DFT results

GeIrRuSi in #99 by PBEsol => density of states within about 0.2 eV of the Fermi level 0.484 states/eV per atom, mean Fermi velocity 4.874 10⁵ m/s, shear modulus (Hill average) 62.71 GPa, Young's modulus (Hill average) 173.2 GPa, elastic constant C11 411.2 GPa, elastic constant C12 129.5 GPa
La3RuZn2 in #123, biaxial ε∥ = -2.4%, (001) plane by LDA => density of states within about 0.2 eV of the Fermi level 1.029 states/eV per atom
Au3RhV4 in #139, at the lattice parameters of Ta4RhAu3 by optPBE-vdW => density of states within about 0.2 eV of the Fermi level 1.215 states/eV per atom, largest spin moment on one atom 0.000 μB
Ir3Mg in #44, biaxial ε∥ = -2.25%, (001) plane by WC => density of states within about 0.2 eV of the Fermi level 0.459 states/eV per atom, mean Fermi velocity 5.675 10⁵ m/s
Al2MoTi in #44 by PBEsol => density of states within about 0.2 eV of the Fermi level 0.716 states/eV per atom, mean Fermi velocity 2.619 10⁵ m/s, shear modulus (Hill average) 57.53 GPa, Young's modulus (Hill average) 152.7 GPa, Drude plasma energy (mean over directions) 3.300 eV, resistivity times mean free path, ρλ (mean over directions) 16.26 10⁻¹⁶ Ω m²
In4NP3 in #160, biaxial ε∥ = +1%, (0001) plane by r2SCAN+SOC (remark: doubtful: the average over energy may be far from the value at the Fermi level itself, and can even change the other way) => density of states within about 0.2 eV of the Fermi level 0.041 states/eV per atom
CCuHf2 in #194 by WC => density of states within about 0.2 eV of the Fermi level 0.694 states/eV per atom
Cu2Y2Zn in #71, at the lattice parameters of Y2Pt2Zn by r2SCAN => density of states within about 0.2 eV of the Fermi level 0.731 states/eV per atom, Drude plasma energy (mean over directions) 4.233 eV, resistivity times mean free path, ρλ (mean over directions) 13.13 10⁻¹⁶ Ω m²
Ge2Hf in #70, at the lattice parameters of TiGe2 by LDA (VWN) => density of states within about 0.2 eV of the Fermi level 0.284 states/eV per atom
Ta2Mo in P4/mmm by SCAN => density of states within about 0.2 eV of the Fermi level 0.875 states/eV per atom
Al4TaTi2 in #139 by HSE06 => density of states within about 0.2 eV of the Fermi level 0.371 states/eV per atom
CsCl-type CoSi by HSEsol => density of states within about 0.2 eV of the Fermi level 0.086 states/eV per atom, spin polarisation near the Fermi level 49.38 %, largest spin moment on one atom 1.064 μB
Au4Ba2GaIn2Zn in #21, biaxial ε∥ = +1%, (001) plane by r2SCAN+SOC => density of states within about 0.2 eV of the Fermi level 0.520 states/eV per atom, energy relative to the unstrained cell 0.831 meV/atom, mean in-plane stress, positive in tension 0.532 GPa
InGa3NSb3 in Cm by r2SCAN => density of states within about 0.2 eV of the Fermi level 0.357 states/eV per atom
GaPtZr in #194 by PBEsol => density of states within about 0.2 eV of the Fermi level 0.510 states/eV per atom, shear modulus (Hill average) 66.75 GPa, Young's modulus (Hill average) 176.5 GPa, elastic constant C11 318.3 GPa, elastic constant C12 136.0 GPa, elastic constant C13 113.4 GPa
Gd4P3Sb in #65 by HSE06 => density of states within about 0.2 eV of the Fermi level 0.060 states/eV per atom, spin polarisation near the Fermi level 47.18 %, largest spin moment on one atom 7.054 μB
CGe3 in #160 by rMS-RPBEl => density of states within about 0.2 eV of the Fermi level 0.119 states/eV per atom
kotulskite (PdTe) in #194, under uniaxial strain of -1.5% in the [0001] direction by LDA => density of states within about 0.2 eV of the Fermi level 0.522 states/eV per atom, mean Fermi velocity 5.783 10⁵ m/s
C2GeSiW4 in #187 by PBEsol => density of states within about 0.2 eV of the Fermi level 0.487 states/eV per atom, shear modulus (Hill average) 82.11 GPa, Young's modulus (Hill average) 222.6 GPa, elastic constant C11 341.3 GPa, elastic constant C12 174.9 GPa, elastic constant C13 235.8 GPa
In2Al2As3N in Amm2 by r2SCAN+D3(BJ) => density of states within about 0.2 eV of the Fermi level 0.094 states/eV per atom
Nb5Ta4 in #164 by rSCAN => density of states within about 0.2 eV of the Fermi level 1.359 states/eV per atom
AgIn2NiPd in #156 by PBEsol => density of states within about 0.2 eV of the Fermi level 0.533 states/eV per atom, shear modulus (Hill average) 36.16 GPa, Young's modulus (Hill average) 98.31 GPa, elastic constant C11 167.8 GPa, elastic constant C12 102.6 GPa, elastic constant C13 74.96 GPa
C15 LaNi2 in Fd-3m by r2SCAN => density of states within about 0.2 eV of the Fermi level 0.560 states/eV per atom
NSnY2 in #166 by LDA => density of states within about 0.2 eV of the Fermi level 0.272 states/eV per atom, mean Fermi velocity 6.300 10⁵ m/s
NiRh5 in #123, P = 4 GPa by PBEsol => density of states within about 0.2 eV of the Fermi level 1.420 states/eV per atom
LaRhSi in #129 by r2SCAN => density of states within about 0.2 eV of the Fermi level 0.267 states/eV per atom
L10 FePt in P4/mmm by HSE06 => density of states within about 0.2 eV of the Fermi level 0.422 states/eV per atom, spin polarisation near the Fermi level -47.62 %, largest spin moment on one atom 3.533 μB; vs lab value: ordered moment 2.8 μB (for Fe, by neutron diffraction, on a bulk sample)
Ge5Sn3 in #115, biaxially strained by +1.5% in the (110) plane, cell otherwise fixed by vdW-DF-C09 => density of states within about 0.2 eV of the Fermi level 0.067 states/eV per atom
IrTi in #63 by AM05 => density of states within about 0.2 eV of the Fermi level 0.875 states/eV per atom, energy relative to the Cmmm structure 5.79 meV/atom
CoLaPdTi2 in #107 by MS-B86bl => density of states within about 0.2 eV of the Fermi level 0.780 states/eV per atom
C4HfV3 in #221 by r2SCAN-L => density of states within about 0.2 eV of the Fermi level 0.571 states/eV per atom
cubic AlPt3 by r2SCAN => density of states within about 0.2 eV of the Fermi level 0.651 states/eV per atom, mean Fermi velocity 4.017 10⁵ m/s